1. Gd7Rh3 (P63mc): DFT-r2SCAN volume per atom 26.4 Å³/atom
2. U<sub>3</sub>Ru<sub>4</sub>Al<sub>12</sub> (P6<sub>3</sub>/mmc, No. 194): DFT-r2SCAN volume per atom 16.7 Å³/atom
3. Pd<sub>2</sub>RhSe<sub>6</sub> (C2/m, No. 12): r2SCAN+rVV10 volume per atom 21.4 Å³/atom
4. Cu<sub>4</sub>O(PO<sub>4</sub>)<sub>2</sub> (Pnma, No. 62): DFT-r2SCAN volume per atom 11.3 Å³/atom; vs lab value: Cu4O(PO4)2 (P-1): volume = 11.25 Å³/atom (diffraction)
5. Hf<sub>5</sub>Zr<sub>2</sub>N<sub>2</sub> (C2/m, No. 12): DFT-r2SCAN volume per atom 18.2 Å³/atom
6. Hg<sub>3</sub>SnTe<sub>2</sub>Cl<sub>6</sub> (C2/m, No. 12): r2SCAN+rVV10 volume per atom 29.2 Å³/atom
7. CaScCu<sub>4</sub> (F-43m, No. 216): DFT-r2SCAN volume per atom 15.8 Å³/atom
8. CaZnPF (P4/nmm, No. 129): DFT-r2SCAN volume per atom 16.4 Å³/atom